Simulation summary

Task: estimate the HSE06 result for CaPtH4 (C2/c, monoclinic).
Answer: computed energy gap 2.7 eV

Task: estimate the HSE06+D3 result for ZnIn2Te2O10 (P4_2/mnm, tetragonal).
Answer: computed energy gap 2.6 eV

Q: What does HSE06 give for RbYO2 (P6_3/mmc, hexagonal)?
A: The computed energy gap is 5.4 eV.

Task: estimate the r2SCAN result for Y3Pd5 (Cmcm, orthorhombic).
Answer: computed energy gap 0.0 eV

Q: What does DD-r2SCANH with spin-orbit coupling give for Hg(BF4)F (C2/c, monoclinic)?
A: The computed energy gap is 7.8 eV.

Experiment gives CdAl2S4 (I-4) a band gap of 3.82 eV (single crystal, 295 K, transmittance and reflectance).
Q: What does HSE06 give for CdAl2S4 (P2_1, monoclinic)?
A: The computed energy gap is 3.4 eV.

Task: estimate the HSE06 result for rhombohedral Pb2ScTaO6.
Answer: computed energy gap 4.1 eV

Experiment gives PbCO3 (Pnma) a band gap of 4.4 eV.
Q: What does DD-r2SCANH with spin-orbit coupling give for cerussite (PbCO3) (Pnma, orthorhombic)?
A: The computed energy gap is 5.4 eV.

Q: What does HSE06 give for KBrO3 (R3m, rhombohedral)?
A: The computed energy gap is 5.2 eV.

Q: What does DD-r2SCANH with spin-orbit coupling give for MgWO4·H2O (C2/c, monoclinic)?
A: The computed energy gap is 8.6 eV.

Q: What does PBEsol give for NdIrGe2 (Immm, orthorhombic) (remark: 4f levels left out)?
A: The computed energy gap is 0.0 eV.

Task: estimate the r2SCAN result for ZrGa2Al (I-4m2, tetragonal).
Answer: computed energy gap 0.0 eV

Task: estimate the r2SCAN result for NaLuO2 (I4_1/amd, tetragonal).
Answer: computed energy gap 4.6 eV

As measured, Ba2P2S6 (P21/c) has a band gap of 4.3 eV (powder, 295 K, UV-vis diffuse reflectance).
Task: estimate the HSE06 result for Ba2P2S6 (P2_1/c, monoclinic).
Answer: computed energy gap 4.3 eV

Task: estimate the HSE06 result for LaBe3N3 (Pm-3n).
Answer: computed energy gap 2.7 eV

Task: estimate the r2SCAN result for ThInPo (I4/mmm).
Answer: computed energy gap 0.0 eV